Simulation summary

| compound | symmetry | case | observed | theory | remark | result |
|---|---|---|---|---|---|---|
| Mg$_{4}$SiGeO$_{8}$ | F$\bar{4}$3m | (001)-plane biaxial strain: -1.5% | - | HSE12s | - | theoretical smallest direct gap 6.593 eV |
| Na$_{4}$TlCl$_{5}$ | Immm | - | - | LDA | - | theoretical smallest direct gap 2.714 eV |
| alpha-PbO | P4/nmm | +2% uniaxial strain along [100] | unstrained PbO (P4/nmm): smallest direct gap 2.84 eV (300 K, optical absorption) | MN15 | - | theoretical smallest direct gap 4.757 eV |
| Bi$_{2}$Au$_{2}$NaRb$_{3}$ | Pm | - | - | HSE06 | - | theoretical smallest direct gap 1.173 eV |
| AlGa$_{2}$N$_{2}$P | Imm2 | (010)-plane biaxial strain: +1% | - | mBJ | - | theoretical smallest direct gap 1.410 eV |
| TiZnF$_{6}$ | P$\bar{3}$1c | - | - | HSE06 | - | theoretical smallest direct gap 6.528 eV |
| keatite (SiO2) | P43212 | +1.5% uniaxial strain along [001] | unstrained SiO2 (P42/mnm): optical gap 8.75 eV (single crystal, 290 K, optical absorption threshold) | DD-PBE0 | - | theoretical smallest direct gap 10.16 eV |
| BaSiO3 | P212121 | - | - | HSE06 | - | theoretical smallest direct gap 6.523 eV; median energy of the optical transitions 13.19 eV |
| Sn₂SeSO₁₀ | C2, No. 5 | at 4.5 GPa | - | SCAN | - | theoretical smallest direct gap 3.166 eV |
| TaLaO$_{4}$ | Pbca | - | - | B3LYP | - | theoretical smallest direct gap 4.293 eV |
| Cs3RbOI2 | Immm | - | - | HSE06 | - | theoretical smallest direct gap 1.980 eV |
| Hf2Sn3S2Se8 | P3m1 | - | - | r²SCAN+D3(BJ) | - | theoretical smallest direct gap 1.227 eV |
| HgAg$_{2}$GeS$_{4}$ | I$\bar{4}$2m | - | - | LDA | doubtful: the gap is so narrow that the bands may be crossed or inverted | theoretical smallest direct gap 0.029 eV |
| AgYSe$_{2}$ | C2/m | (100)-plane biaxial strain: -3% | - | PBEsol | - | theoretical smallest direct gap 1.268 eV |
| Ti$_{2}$N$_{2}$S | Cmc2$_{1}$ | uniaxial ε_[001] = +2%, ε$_{⊥}$ = 0 | - | evGW0@PBEsol | - | theoretical smallest direct gap 3.146 eV |
| C$_{4}$H$_{12}$Sb$_{10}$S$_{8}$ | P$\bar{1}$ | pressurized to 2 GPa | - | rev-vdW-DF2 | - | theoretical smallest direct gap 1.016 eV |
| Nb$_{3}$TeI$_{7}$ | P3m1 | - | - | TASK | - | theoretical smallest direct gap 0.869 eV |
| CaB2O4 | Cccm | - | - | DD-r²SCANH | - | theoretical smallest direct gap 9.252 eV; median energy of the optical transitions 17.65 eV |
| Sc$_{4}$CaSrO$_{8}$ | Amm2 | - | - | M06-SX | - | theoretical smallest direct gap 5.101 eV |
| gurimite (V$_{2}$Ba$_{3}$O$_{8}$) | - | (0001)-plane biaxial strain: +1% | unstrained V2Ba3O8 (rhombohedral, R-3m): optical gap 4.0 eV (fundamental absorption boundary, optical absorption) | GW (G0W0@r²SCAN) | - | theoretical smallest direct gap 6.435 eV |
| Ba2WO5 | Pnma | +1.5% biaxial strain in the (001) plane, other dimensions held | unstrained Ba2WO5 (Pnma): band gap 3.9 eV (powder, UV-vis diffuse reflectance) | HSE06 | - | theoretical smallest direct gap 4.362 eV; energy relative to the unstrained cell 3.020 meV/atom; mean in-plane stress, positive in tension 2.432 GPa |
| KTlCdSnSe4 | I222 | - | - | revTPSS | - | theoretical smallest direct gap 1.974 eV |
| C$_{30}$H$_{32}$N$_{2}$O$_{2}$ | P$\bar{1}$ | - | - | r²SCAN+D3(BJ) | - | theoretical smallest direct gap 0.939 eV |
| AuNCO | R$\bar{3}$ | - | - | r²SCAN+D3(BJ) | - | theoretical smallest direct gap 2.138 eV |